Computed values

ordered Mg0.25Zn0.75O (P3m1, trigonal) (biaxially strained by +1% in the (0001) plane, cell otherwise fixed) was studied in GGA-PBE (remark: doubtful), where its static dielectric constant ε0 equals 9.6.

Within r²SCAN, stannite Cu2HgGeS4 (I-42m, tetragonal) ((001) biaxial strain, ε = +0.75%) is found to have a cell volume per atom of 20.0 A^3/atom. Measurements on unstrained Cu2HgGeS4 (I-42m) find a volume of 19.84 Å³/atom (diffraction).

Mn2Rh2SbBi3 (Pm, monoclinic) was studied in GGA-PBE, where its magnetic moment equals 0.00 μ_B/atom.

LuScO3 (P3m1, trigonal) was studied in LAK, where its ΔEf equals -3.77 eV/atom.

Pb2GeSiO8 (P3, trigonal) (fixed Sn2GeSiO8 cell) was studied in DFT-LDA, where its theoretical lowest direct bandgap equals 1.382 eV.

AuAlI4 (R-3m, rhombohedral) (pressurized to 0.5 GPa) was studied in PBE+D3(BJ), where its ΔV/V equals -1.864 %.

Within LAK, Ni2Si3 (P-3m1) (on the lattice of Pt2Si3) is found to have a N(E) within ~0.2 eV of EF of 0.561 states/eV per atom.

Within PBE0@PBE, a sheet of AgBP2S6 (-1.5% biaxial strain in its plane) is found to have a VBM depth below vacuum of 6.72 eV.

Within HSE, an isolated sheet of Sb2TaNbSe8 (remark: doubtful: the step to a band edge, which was taken from another method's bands, may not hold here) is found to have a theoretical bandgap energy of 0.00 eV.

FeCo2Pt (Pmmm, orthorhombic) was studied in AM05, where its N(E) within ~0.2 eV of EF equals 1.077 states/eV per atom, its mean carrier speed at the Fermi energy equals 2.805 10⁵ m/s, its spin polarization near EF equals -42.86 % and its largest atomic spin magnetic moment equals 2.604 μB.

Within GGA-PBEsol, ScIn2GaN4 (Cm, monoclinic) ((001) biaxial strain, ε = -1.5%) is found to have a ΔE vs. the undeformed cell of 4.704 meV per atom and a mean in-plane normal stress in the tension-positive convention of -3.491 GPa.

Ba4HfSnPb2O12 (P4/mmm, tetragonal) was studied in DFT-LDA, where its theoretical lowest direct bandgap equals 0.348 eV.

2H-NbSe2 (P6_3/mmc, hexagonal) was studied in r²SCAN+D3(BJ), where its C33 equals 48.75 GPa, its C44 equals 7.30 GPa and its Poisson's ratio (Hill) equals 0.287. Experiment gives it a C33 of 42 GPa (inelastic neutron scattering) and a C44 of 19.5 GPa.

Within revPBE, Al3PAs2 (P3m1) is found to have a CBM effective mass of 0.35 mₑ.

Within GGA-PBEsol, ordered Ge0.375Si0.625 (Cm, monoclinic) (biaxially strained by +3% in the (100) plane, cell otherwise fixed) is found to have a ΔE vs. the undeformed cell of 22.96 meV per atom and a mean in-plane normal stress in the tension-positive convention of 5.188 GPa.

ordered Sb2S1.5Se1.5 (Pmc2_1, orthorhombic) (+1.2% axial strain in the [001] direction) was studied in PBEsol+D3, where its hole conductivity effective mass (directional harmonic mean) equals 0.557 mₑ.

Within r²SCAN+rVV10, ordered Sn0.125Ge0.875S (Cm, monoclinic) is found to have a cell volume per atom of 21.6 A^3/atom.

ScY3O6 (R3, rhombohedral) (fixed ScIn3O6 cell) was studied in GGA-PBEsol, where its average nearest-neighbor distance equals 2.096 Å and its average of the 6 shortest interatomic distances from the Y site equals 2.219 Å.

Within PET-OMat-S (machine-learned potential), Zn6Se5Te (P3m1, trigonal) is found to have a ΔEf of -0.66 eV/atom.

Within r²SCAN, LiF (Fm-3m) (at 5 GPa) is found to have a cell volume per atom of 7.5 A^3/atom. Measurements on LiF (Fm-3m) at ambient pressure find a volume of 8.17 Å³/atom (diffraction).

AlBN2 (R3m) (-1% biaxial strain in the (0001) plane) was studied in DFT-LDA, where its theoretical bandgap energy equals 2.95 eV.

Mn6InGaC2 (P4/mmm, tetragonal) was studied in r²SCAN, where its magnetic moment equals 1.75 μ_B/atom.

TiPdSi2 (Pmc2_1, orthorhombic) ((010) biaxial strain, ε = +1%) was studied in PET-MAD-S 1.6 (machine-learned potential), where its cell volume per atom equals 14.8 A^3/atom.

Within GFN1-xTB (tight binding), SnCSi14 (P-42m) (remark: without LO-TO splitting) is found to have a highest-frequency Γ mode without LO–TO splitting of 512 cm^-1.